Computed values

We ran SevenNet-0 (machine-learned potential) on MgPt4Ga3 (R-3m) (at p = 8 GPa) and found that its volume is 15 Å³/atom.
When Ru2O2I3Br (C2) is calculated with r2SCAN+rVV10, the volume is 24 Å³/atom.
We ran PET-OMat-S (machine-learned potential) on Lu3NiGa2Al3 (P-62m) and found that its volume is 19 Å³/atom.
When Mg4ScAg5 (P4/mmm) is calculated with PET-OMat-S (machine-learned potential), the volume is 19 Å³/atom.
We ran PET-MAD-S 1.6 (machine-learned potential) on TlInCuCl2Br2 (Cmmm) and found that its volume is 27 Å³/atom.
When Ti6TaAl5 (Cmmm) is calculated with PBEsol, the volume is 16 Å³/atom.
When NbB4 (Immm) is calculated with N12, the volume is 9 Å³/atom.
When layered perovskite Sr2MoO4 (I4/mmm) (+1% uniaxial strain along [001]) is calculated with CHGNet 0.3.0 (machine-learned potential), the volume is 15 Å³/atom.
When InSe (indium monoselenide) (C2/m) ((100) in-plane biaxial strain of -1%) is calculated with optPBE-vdW, the volume is 28 Å³/atom.
We ran rVV10 on C2H6N4Se2 (P21/c) and found that its volume is 11 Å³/atom.
We ran SevenNet-0 (machine-learned potential) on Co6IrGe4 (P3m1) and found that its volume is 13 Å³/atom.
When gamma-TaNO ((100) in-plane biaxial strain of -0.8%) is calculated with HSE06, the volume is 13 Å³/atom. In the lab, unstrained TaNO (C2/m) shows a volume of 13.51 Å³/atom (diffraction).
When Ga2SeS (R3m) (ordered R3m structure with 33% unlike-atom pairs) is calculated with MACE-MPA-0+D3(BJ) (machine-learned potential), the volume is 24 Å³/atom.
When Ca2Zn5Al2 (P4/mmm) is calculated with r²SCAN, the volume is 20 Å³/atom.
We ran PBEsol on Nb2Ti2BiSb (I4mm) and found that its volume is 20 Å³/atom.
When Ru4FeGa5 (P4/mmm) is calculated with PBEsol, the volume is 13 Å³/atom.
When CaCo2O3 (Cmmm) is calculated with PET-OMat-S (machine-learned potential), the volume is 13 Å³/atom.
When MnNiGe (P63/mmc) is calculated with SevenNet-l3i5 (machine-learned potential), the volume is 13 Å³/atom.
We ran MACE-MPA-0 (machine-learned potential) on KLiHgAs (R3m) and found that its volume is 29 Å³/atom.
We ran MS2 on HfMnRhGe (F-43m) and found that its volume is 14 Å³/atom.
When Zr3Ru3Si2Ge (P-62c) is calculated with r²SCAN, the volume is 16 Å³/atom.
When Ca2Ni6SnC (R-3m) ((0001) in-plane biaxial strain of -1.2%) is calculated with PBEsol, the volume is 15 Å³/atom.
We ran HSE06 on ZnTe (zinc telluride) (P63/mmc) (at p = 6 GPa) and found that its volume is 26 Å³/atom. In experiments on ZnTe (F-43m) at ambient pressure, the volume is 28.22 Å³/atom (diffraction).
When C4O6 (P21/c) is calculated with PET-MAD-S 1.6+D3(BJ) (machine-learned potential), the volume is 11 Å³/atom.
We ran MACE-MPA-0 (machine-learned potential) on La2MnZnAs2S2 (P-4m2) (+1% biaxial strain in the (100) plane) and found that its volume is 23 Å³/atom.
We ran r²SCAN on Ag3TeSe4 (Cmmm) (+0.5% uniaxial strain along [001]) and found that its volume is 22 Å³/atom.
When Cu3AsSe4 (Pm) is calculated with PET-OMat-S (machine-learned potential), the volume is 22 Å³/atom.
We ran r2SCAN+SOC on Zr2V2C3N (R-3m) and found that its volume is 11 Å³/atom.
We ran PET-OMat-S (machine-learned potential) on CsNaOsO4 (I-4) (ε_[001] = -1%, uniaxial) and found that its volume is 24 Å³/atom.
When W2ReS4Se2 (Cm) (at p = 4 GPa) is calculated with rev-vdW-DF2, the volume is 17 Å³/atom.
When ZrMo2O8 (zirconium molybdate) (P-3m1) is calculated with SCAN+rVV10, the volume is 16 Å³/atom. In experiments on ZrMo2O8 (C2/c), the volume is 13.00 Å³/atom (diffraction).
We ran PBEsol on Al7P6Sb (Cm) (-0.75% uniaxial strain along [010]) and found that its volume is 21 Å³/atom.